DFT results

BaCa2NP (No. 123), under 4.5 GPa by r2SCAN (remark: doubtful) → length of lattice vector c 5.195 Å
MgScS2 (R-3m) by HSE12s (remark: without LO-TO splitting) → highest optical phonon frequency at Γ 318 cm⁻¹
Ge3SSeTe (No. 8) by PBEsol → E_f -0.19 eV atom⁻¹
TiTaFeCo (No. 216) by LDA (VWN) → density of states within about 0.2 eV of the Fermi energy 1.182 states/eV per atom, mean magnitude of the group velocity on the Fermi surface 2.714 10⁵ m/s, near-EF spin polarization 7.57 %, highest spin moment of any atom 0.719 Bohr magnetons
MnIr3Al2 (No. 123) by N12 (remark: not the ground state) → density of states within about 0.2 eV of the Fermi energy 0.406 states/eV per atom, near-EF spin polarization 81.20 %, highest spin moment of any atom 3.476 Bohr magnetons, magnetocrystalline anisotropy energy E_MCA (positive favors an easy axis) -0.595 meV per atom, E_MCA/V (easy axis positive) -7.070 MJ/m³, orbital magnetic moment of the most magnetic element 0.067 Bohr magnetons
BeHg3SeTe3 (No. 38) by TASK → mh* (harmonic average over directions) 0.139 m_0
α-V2O5 (Pmmn) by AM05 → calculated bandgap 1.66 eV; vs observed: band gap = 2.3 eV
TaMnNi6 (No. 123) by rVV10 → density of states within about 0.2 eV of the Fermi energy 0.465 states/eV per atom, near-EF spin polarization 19.43 %, arithmetic mean of the Voigt and Reuss shear moduli 93.68 GPa, VRH Young's modulus 242.3 GPa, C11 340.6 GPa, C12 90.86 GPa
LaNi3PtAl6 (Amm2) by PBEsol → E_f -0.70 eV atom⁻¹
SnGeSe2 (Pm), +1.5% uniaxial strain along [010] by r2SCAN+rVV10 → unit-cell edge length a 8.979 Å, unit-cell edge length b 4.029 Å, length of lattice vector c 11.32 Å, mass density 5.667 g/cm^3, average nearest-neighbor distance ⟨dNN⟩ 2.630 Å, shortest Se–X distance (X in the first shell) 2.536 Å
BiO2 (C2/c), +1% biaxial strain in the (001) plane by LDA → calculated bandgap 1.02 eV; vs observed: unstrained BiO2 (monoclinic, C2/c): optical gap = 2.0 eV (powder, UV-Vis diffuse reflectance)
Sr2InBiO2Te3 (Cm) by HSE06 → E_f -1.46 eV atom⁻¹
pyrite-type palladium diselenide, uniaxial [010] strain of -1% by PBEsol+DMFT → largest long-lived d-shell local moment in the paramagnetic state 0.076 Bohr magnetons, largest instantaneous d-shell moment m_inst 0.894 Bohr magnetons, quasiparticle mass enhancement 1.088
chalcopyrite silver indium diselenide, uniaxial [001] strain of +2.4% by r2SCAN → calculated bandgap 0.39 eV; vs observed: unstrained AgInSe2 (chalcopyrite, I-42d): band gap = 1.22 eV (300 K, optical absorption)
NbSn3S5Se3 (No. 8) by r2SCAN → mass density 4.726 g/cm^3, average nearest-neighbor distance ⟨dNN⟩ 2.548 Å, unit-cell edge length a 12.91 Å, unit-cell edge length b 7.593 Å, length of lattice vector c 7.396 Å, conventional unit cell angle β 124.9 °
Co5Ir (No. 123) by MACE-MPA-0 (machine-learned potential) → C44 149.5 GPa, Poisson's ratio (Voigt–Reuss–Hill average) 0.279, longitudinal wave velocity of the polycrystalline aggregate 5.679 km s⁻¹, polycrystalline transverse sound velocity 3.146 km s⁻¹, elastic-constant Debye temperature TD 460.2 K
NiCo2Cu2Al (No. 44) by r2SCAN+rVV10 → net magnetization 0.61 μB per atom
Hf4WN4 (No. 87) by PBEsol → E_f -1.61 eV atom⁻¹
antifluorite potassium hexachlororhenate(IV), uniaxial [001] strain of +1.5% by HSE06 (remark: not the ground state) → highest spin moment of any atom 2.613 Bohr magnetons, strain energy 0.203 meV per atom, uniaxial stress (+ tensile, − compressive) 0.197 GPa; vs observed: unstrained K2ReCl6 (Fm-3m): ordered moment = 2.6 μB (for Re, neutron diffraction)
NiAu8 (I4/mmm), -2% uniaxial strain along [100] by EAM (force field) → volume 16.3 Å³ per atom
magnesium hexafluorogermanate (No. 163) by LDA (remark: doubtful: it includes the strain energy of another functional's geometry) → E_f -3.13 eV atom⁻¹
CsK2F3 (No. 164) by PBEsol → lowest zone-center optical phonon frequency (negative if imaginary) 58.88 cm⁻¹
Sc6Zn6SnPb2 (No. 12), under 9 GPa by r2SCAN → density of states within about 0.4 eV of the Fermi energy 0.660 states/eV per atom
tristrontium diarsenide (No. 71) by HISS → calculated bandgap 0.79 eV
SrAu5Zn (No. 119) by r2SCAN → unit-cell edge length a 7.191 Å, length of lattice vector c 5.329 Å, mass density 13.71 g/cm^3, average nearest-neighbor distance ⟨dNN⟩ 2.812 Å
Ge2O3 (R-3) by EV93 → mh* (harmonic average over directions) 0.847 m_0
C6H11NSe5 (No. 1), under 4 GPa by r2SCAN+D3(BJ) (remark: doubtful) → mh* (harmonic average over directions) 2.127 m_0
Pd3Fe7 (No. 12), FM state by HSEsol → net magnetization 2.30 μB per atom
La2HfSn2 (No. 71) by OFR2 → density of states within about 0.2 eV of the Fermi energy 0.824 states/eV per atom
Fe3Pt (No. 10) by PBEsol → density of states within about 0.2 eV of the Fermi energy 0.777 states/eV per atom, mean magnitude of the group velocity on the Fermi surface 3.463 10⁵ m/s, near-EF spin polarization -45.57 %, highest spin moment of any atom 2.696 Bohr magnetons; vs observed: Fe3Pt (Cu3Au type, Pm-3m): ordered moment = 2.7 μB (for Fe, 4.2 K, atomically ordered)
Zr2NbMo3 (R-3m) by r2SCAN+rVV10 → volume 18.6 Å³ per atom
CoCu2 (No. 164), biaxial ε∥ = -1.5%, (0001) plane by PBEsol → orbital magnetic moment of the most magnetic element 0.059 Bohr magnetons, strain energy 6.693 meV per atom, average in-plane normal stress (+ tensile, − compressive) -6.522 GPa